Computed values

[TASK] MoTa2W6Nb3 (Immm, No. 71): computed band gap = 0.00 eV
[PBEsol] ZrSi2 (Cmcm, No. 63), +2% equibiaxial strain in (010): computed band gap = 0.00 eV; vs measured: unstrained ZrSi2 (Cmcm): band gap 0 eV (metallic, no gap)
[PBEsol] alpha-Sr2VO4 (I4/mmm), -1.5% biaxial strain in the (100) plane, other dimensions held: computed band gap = 0.00 eV; vs measured: Sr2VO4 (I4/mmm): band gap 0.2 eV (film, optical conductivity)
[TASK] Sn5Se4Te (I4/mmm): computed band gap = 0.00 eV; vs measured: SnSe0.8Te0.2 (alloy, Pnma): optical gap 0.6 eV (298 K, Te content approximately 20%, near solubility limit)
[MS0] Mg2Ti5 (C2/m, No. 12): computed band gap = 0.00 eV
[r²SCAN+D3(BJ)] C6H4ClNO (P21, No. 4): computed band gap = 0.87 eV
[HISS] KIBr (Cm, No. 8): computed band gap = 2.02 eV
[GW (G₀W₀@PBE)] ilmenite TiCdO3, at a pressure of 6 GPa: computed band gap = 4.53 eV; vs measured: TiCdO3 (R-3): band gap 3.98 eV (film, 125.07 nm, UV-Vis transmission)
[HSE06] CrIr7 (Fm-3m), +3% biaxial strain in the (111) plane, other dimensions held: computed band gap = 0.00 eV
[HSE06] ScAl3N4 (P-43m): computed band gap = 4.49 eV
[HSE06] Ba3Sr3Ir3Al2Ga (Cm), +0.8% uniaxial strain along [010]: computed band gap = 0.00 eV
[HSE06] ordered GeSe0.5Te0.5 (Pmn21, No. 31): computed band gap = 0.81 eV